Computed values

## CdHg2ZnTe4 (Pmm2, no. 25), ε_[001] = +2.4%, uniaxial
DFT-r2SCAN results
unit cell dimension a: 4.515 angstrom
unit-cell parameter b: 9.057 angstrom
unit cell dimension c: 6.603 angstrom
crystallographic density Dx: 6.700 g/cm³
mean nearest-neighbour (NN) spacing: 2.752 angstrom
shortest bond length from Hg to its first coordination sphere: 2.844 angstrom

## SrLa2FeO6 (R-3, no. 148)
DFT-PBEsol results
unit cell dimension a: 5.955 angstrom
unit cell dimension c: 13.31 angstrom
crystallographic density Dx: 6.302 g/cm³
mean nearest-neighbour (NN) spacing: 2.045 angstrom

## 2H-Si0.5Ge0.5, ε_[1-100] = -2.25%, uniaxial
DFT-PBEsol results
unit cell dimension a: 3.840 angstrom
unit cell dimension c: 6.457 angstrom
crystallographic density Dx: 3.999 g/cm³
mean nearest-neighbour (NN) spacing: 2.369 angstrom
shortest bond length from Si to its first coordination sphere: 2.369 angstrom
longest Si bond length in the first coordination shell: 2.406 angstrom

## SrCaFeNbO6 (F-43m), at 5 GPa
DFT-PBE results
unit cell dimension a: 7.714 angstrom
crystallographic density Dx: 5.388 g/cm³
mean nearest-neighbour (NN) spacing: 2.066 angstrom
shortest bond length from Ca to its first coordination sphere: 2.728 angstrom
longest Ca bond length in the first coordination shell: 2.728 angstrom
ΔV/V: -5.340 %

## NbZrTi2Si4 (Pmmm), +2.4% uniaxial strain along [001]
DFT-PBEsol results
unit cell dimension a: 3.590 angstrom
unit-cell parameter b: 4.417 angstrom
unit cell dimension c: 7.767 angstrom
crystallographic density Dx: 5.289 g/cm³
mean nearest-neighbour (NN) spacing: 2.613 angstrom
shortest bond length from Nb to its first coordination sphere: 2.696 angstrom

## Na4Ti3Mn2O12 (P-3, no. 147)
PBE+U results
unit cell dimension a: 5.315 angstrom
unit cell dimension c: 9.519 angstrom

## thiospinel CoNi2S4 (Fd-3m, no. 227)
DFT-PBE results
unit cell dimension a: 9.397 angstrom
crystallographic density Dx: 4.877 g/cm³
mean nearest-neighbour (NN) spacing: 2.182 angstrom
shortest bond length from Co to its first coordination sphere: 2.139 angstrom
longest Co bond length in the first coordination shell: 2.139 angstrom
experiment: a = 9.424 Å (X-ray and neutron powder diffraction)

## TaMoS2Se2 (P3m1, no. 156), -1.5% (0001) biaxial strain
PBE+D3(BJ) results
unit cell dimension a: 3.240 angstrom
unit cell dimension c: 12.41 angstrom
crystallographic density Dx: 7.339 g/cm³
mean nearest-neighbour (NN) spacing: 2.466 angstrom
shortest bond length from Se to its first coordination sphere: 2.530 angstrom
longest Se bond length in the first coordination shell: 2.575 angstrom

## ScSn3As4 (Pm-3m, no. 221)
DFT-PBE results
unit cell dimension a: 5.745 angstrom
crystallographic density Dx: 6.137 g/cm³
mean nearest-neighbour (NN) spacing: 2.872 angstrom

## NaLi2F3 (Immm), at 4.5 GPa
DFT-PBEsol results
unit cell dimension a: 2.885 angstrom
unit-cell parameter b: 4.253 angstrom
unit cell dimension c: 8.816 angstrom
crystallographic density Dx: 2.881 g/cm³
mean nearest-neighbour (NN) spacing: 1.981 angstrom
shortest bond length from Na to its first coordination sphere: 2.127 angstrom

## rhombohedral BiFeO3 (R3c, no. 161), -2.25% (0001) biaxial strain
DFT-PBE results
unit cell dimension a: 5.492 angstrom
unit cell dimension c: 14.27 angstrom
crystallographic density Dx: 8.360 g/cm³
mean nearest-neighbour (NN) spacing: 2.016 angstrom
shortest bond length from Fe to its first coordination sphere: 1.940 angstrom
longest Fe bond length in the first coordination shell: 2.137 angstrom
experiment: unstrained BiFeO3 (rhombohedral R3c): density = 8.33 g/cm³ (powder, X-ray density, XRD Rietveld); unstrained BiFeO3 (rhombohedral, R3c): a = 5.578, c = 13.862 Å (powder, XRD Rietveld)

## ordered Hf0.5Ti0.5O2 (Pmmn, no. 59), at a pressure of 10 GPa
DFT-PBE results
unit cell dimension a: 3.442 angstrom
unit-cell parameter b: 3.475 angstrom
unit cell dimension c: 10.15 angstrom
crystallographic density Dx: 7.942 g/cm³
mean nearest-neighbour (NN) spacing: 1.977 angstrom
shortest bond length from Ti to its first coordination sphere: 1.940 angstrom
experiment: Hf0.5Ti0.5O2 (Pbcn) at ambient pressure: density = 7.21 g/cm³

## CsRb3Fe2O5 (C2/c)
PBE+U results
unit cell dimension a: 7.326 angstrom
unit-cell parameter b: 18.14 angstrom
unit cell dimension c: 7.411 angstrom
lattice parameter β (conventional cell): 104.2 degrees

## Sc3RuIr2P3 (Amm2, no. 38), -2% (010) biaxial strain
DFT-PBEsol results
unit cell dimension a: 3.719 angstrom
unit-cell parameter b: 11.16 angstrom
unit cell dimension c: 6.228 angstrom
crystallographic density Dx: 9.163 g/cm³
mean nearest-neighbour (NN) spacing: 2.479 angstrom
shortest bond length from P to its first coordination sphere: 2.365 angstrom

## ordered PbS0.75Se0.25 (Pmmm, no. 47)
DFT-r2SCAN results
unit cell dimension a: 4.261 angstrom
unit-cell parameter b: 6.028 angstrom
unit cell dimension c: 8.526 angstrom
crystallographic density Dx: 7.614 g/cm³
mean nearest-neighbour (NN) spacing: 2.993 angstrom
shortest bond length from S to its first coordination sphere: 2.968 angstrom

## EuCo2C2 (I4/mcm, no. 140)
PBE+U results
unit cell dimension a: 6.138 angstrom
unit cell dimension c: 8.281 angstrom